First-principles data

EuZnW2O8 [P2/c, No. 13] by PBE+U => total magnetic moment per atom 0.6 μB/atom
NbMoCSi [P3m1, No. 156], ordered P3m1 structure with 57% unlike-atom pairs by AM05 (remark: doubtful: it includes the strain energy of another functional's geometry) => energy measured from that of the P3m1 ordering with an unlike-pair fraction of 14% -1.622 meV atom⁻¹
elpasolite Cs2AgInCl6 by PW91 => calculated smallest direct gap 0.883 eV
zinc-blende Si0.5Ge0.5 [F-43m, No. 216], under biaxial strain of +0.8% in the (110) plane by MS2 => calculated smallest direct gap 2.302 eV
NbAs [I4_1md, No. 109], (001) plane strained biaxially by +2%, remaining dimensions unchanged by DFT (PBEsol) => lowest optical phonon frequency at Γ (imaginary shown as negative) 138.2 cm^-1
W2MoReS8 [Pmm2, No. 25], under biaxial strain of -0.75% in the (010) plane by PBE+D3(BJ) => electronic DOS in a window of about ±0.4 eV centered on the Fermi energy 0.228 states/eV per atom
ordered Sn0.125Ge0.125Si0.75 [R3m, No. 160], under biaxial strain of +2.4% in the (0001) plane by DFT (PBE) (remark: without LO-TO splitting) => highest optical phonon frequency at Γ 454 cm^-1
TaZrCN [R3m, No. 160] by DFT (PBEsol) => volume 11 A^3/atom
Ca2Ni6P5 [I4/mmm, No. 139], uniaxial [001] strain of -1.5% by MACE-MPA-0 (machine-learned potential) => E_strained − E_unstrained 1.456 meV atom⁻¹, uniaxial stress (+ tensile, − compressive) -2.273 GPa
Zn2AsBr [R3m, No. 160], ε = +2.25% along [11-20], all other strain components zero by DFT-LDA => calculated energy band gap 0.0 eV
SrRuO3 [I4/mcm, No. 140] by DFT-LDA => total magnetic moment per atom 0.3 μB/atom [experiment: SrRuO3 (orthorhombic perovskite, Pnma): saturation moment per atom 0.28 μB]
Pt2Pd2SiGe3 [Pm, No. 6] by DFT-LDA => electronic DOS in a window of about ±0.2 eV centered on the Fermi energy 0.257 states/eV per atom
ZrPI, two-dimensional crystal by DFT (PBEsol) => harmonic mean of the directional hole effective masses 0.326 m0
LiTaO3 [P4/mbm, No. 127] by DFT (r2SCAN) => electron effective mass 0.46 m0
Cs2Sn2Cl3Br3 [P-4m2, No. 115], uniaxial [100] strain of +2.4% by MACE-MPA-0+D3(BJ) (machine-learned potential) => E_strained − E_unstrained 3.012 meV atom⁻¹, uniaxial stress (+ tensile, − compressive) 1.059 GPa
NbMoS3Se [P3m1, No. 156] by GFN1-xTB (tight binding) => volume 17 A^3/atom
VMnAl2B2 [Amm2, No. 38], under biaxial strain of -1% in the (001) plane by DFT (PBEsol) => electronic DOS in a window of about ±0.2 eV centered on the Fermi energy 0.438 states/eV per atom, spin polarization near E_F 32.72 %, largest local magnetic moment (spin contribution) 0.690 Bohr magnetons, E_strained − E_unstrained 2.113 meV atom⁻¹, ⟨σ_∥⟩ (tension positive) -3.474 GPa
Rb2TlCr3F12 [R-3m, No. 166] by PBE+U => lattice constant a 7.499 Å, lattice constant c 19.09 Å
perovskite BaSnO3 by DFT (PBE) => volume 15 A^3/atom [experiment: volume 13.87 Å³/atom (diffraction)]
Hf3C2N [C2/m, No. 12], under biaxial strain of +2.25% in the (010) plane by DFT (r2SCAN) (remark: doubtful) => E_strained − E_unstrained 22.06 meV atom⁻¹
HfSn3O8 [I-42m, No. 121] by DFT (r2SCAN) => lattice constant a 5.042 Å, lattice constant c 10.71 Å, density ρ 8.080 g/cm³, mean distance to the closest neighbouring atom 2.016 Å
ordered Cd0.75Zn0.25Se [Pm, No. 6] by DFT (r2SCAN) => lattice constant a 6.964 Å, lattice parameter b 4.239 Å, lattice constant c 7.389 Å, density ρ 5.469 g/cm³, mean distance to the closest neighbouring atom 2.557 Å, lattice angle β of the conventional cell 90.07 degrees
FeAu3 [Pm-3m, No. 221] by DFT (PBEsol) (remark: not the ground state; doubtful) => mean carrier speed at the Fermi energy 2.010 10⁵ m/s
Ba2SnGeF8 [P4mm] by r2SCAN+SOC (remark: doubtful: it includes the strain energy of another functional's geometry) => enthalpy of formation -3.3 eV per atom